Calculated properties

MACE-MPA-0 (machine-learned potential) run on Pb2OS (R-3m) (remark: without LO-TO splitting) finished: highest Γ-point phonon frequency = 265 cm^-1
PET-OMat-S (machine-learned potential) run on Al2PN (R3m) (remark: without LO-TO splitting) finished: highest Γ-point phonon frequency = 631 cm^-1
DFT (PBE) run on BaSnO2F2 (R3m) finished: atomic volume = 15 Å3/atom
MACE-MPA-0 (machine-learned potential) run on InAuO (Cmme), (001)-plane biaxial strain: -2.25% finished: atomic volume = 21 Å3/atom
DFT (PBEsol) run on ordered W0.5Mo0.5PBr (P-6m2) finished: electronic density of states near the Fermi level (within about 0.2 eV) = 0.967 states/eV per atom
GW (G0W0@PBE) run on PbSiC2 (P-4m2) finished: theoretical electronic band gap = 1.4 eV
DFT (LDA) run on LaMn2Ge2 (I4/mmm) finished: electronic density of states near the Fermi level (within about 0.2 eV) = 0.656 states/eV per atom, near-E_F spin polarization = -10.76 %, largest atomic spin magnetic moment = 1.840 μB [experiment: ordered moment 3 μB (for Mn, 2 K, neutron diffraction)]
PW91 run on Co2OS (P-6m2) finished: average electron speed at the Fermi level = 1.923 10⁵ m/s
DFT (PBE) run on ordered Zn0.5Cd0.5O (Cm), (010)-plane biaxial strain: +2% finished: longest Zn bond length in the first coordination shell = 2.065 Å, lattice strain Δd/d_0 of the (010) planes = -2.258 %
DFT (r2SCAN) run on Zn2Sn2GeO8 (C2/m) finished: D_calc = 5.849 g/cm³, mean distance to the closest neighbouring atom = 1.945 Å, lattice constant a = 13.01 Å, cell parameter along the b axis = 3.109 Å, unit-cell parameter c = 9.828 Å, conventional-cell β = 125.6 degrees
DFT (PBEsol) run on CoAg (Cmmm) finished: electronic density of states near the Fermi level (within about 0.2 eV) = 1.150 states/eV per atom, average electron speed at the Fermi level = 3.161 10⁵ m/s, near-E_F spin polarization = -74.87 %, largest atomic spin magnetic moment = 1.839 μB
PBEsol+SOC run on WReS3Se, sheet finished: theoretical electronic band gap = 0.0 eV
DFT (LDA) run on Ba2ScGaO4F2 (I4/mmm), +1% (110) biaxial strain, out-of-plane dimension fixed (remark: doubtful) finished: orientationally averaged effective hole mass (harmonic average) = 1.104 m_e
MEAM (force field) run on MnFeNi6 (P4/mmm), (001)-plane biaxial strain: -1% finished: energy difference ΔE with respect to the unstrained lattice = 1.788 meV/atom, average in-plane stress (tensile positive) = -2.580 GPa
DFT (PBEsol) run on Fe5Co4Pd (P4/mmm) finished: magnetization M = 2.1 μ_B/atom
DFT (r2SCAN) run on Pt finished: atomic volume = 15 Å3/atom [experiment: volume 15.08 Å³/atom (diffraction)]
optB86b-vdW run on hexagonal-diamond Ge (P63/mmc), -2.4% biaxial strain in the (10-10) plane (remark: doubtful: the k-mesh, or the interpolation on it, may be too coarse; without LO-TO splitting) finished: highest Γ-point phonon frequency = 287 cm^-1 [experiment: unstrained Ge (4-layer polytype, P63/mmc): highest zone-centre phonon 299 cm⁻¹ (powder, Raman)]
vdW-DF2 run on TiIr3O8 (P2/m), uniaxial [001] strain of +1% finished: electronic density of states near the Fermi level (within about 0.4 eV) = 0.456 states/eV per atom, energy difference ΔE with respect to the unstrained lattice = 0.391 meV/atom, uniaxial normal stress (compression negative) = 0.996 GPa
DFT (PBEsol) run on ordered Mg0.25Zn0.75O (P3m1), (11-20)-plane biaxial strain: -3.6% finished: atomic volume = 12 Å3/atom
DFT (PBEsol) run on TiTaGe2Si2 (F222) finished: electronic density of states near the Fermi level (within about 0.2 eV) = 0.290 states/eV per atom
DFT (LDA) run on rock-salt VN, lattice parameters set to TiN values finished: electronic density of states near the Fermi level (within about 0.2 eV) = 0.940 states/eV per atom, average electron speed at the Fermi level = 4.066 10⁵ m/s, largest atomic spin magnetic moment = 0.000 μB
GFN1-xTB (tight binding) run on ordered Hf0.25Zr0.75S2 (P-42m), at a pressure of 6 GPa finished: atomic volume = 19 Å3/atom
DFT (PBEsol) run on SrAl2SnO6 (I-42m), at 6 GPa finished: electron effective mass = 0.33 m_e
MACE-MPA-0 (machine-learned potential) run on ScGaAlN3 (Imm2) finished: minimum optical phonon frequency ω_min at the Γ point (imaginary modes negative) = 37.77 cm^-1